First-principles data

| crystal | space group | system | theory | mean atomic volume [Å^3/atom] | experiment |
|---|---|---|---|---|---|
| Rh4Bi4Se3S | R3 | uniaxial strain ε = +1.6% along [11-20] | GGA-PBEsol | 20.4 | - |
| SO2 | Aea2 | at 1 gigapascals | r2SCAN+D4 | 15.8 | SO2 (Aea2) at ambient pressure: volume = 18.45 Å³/atom (143 K, diffraction) |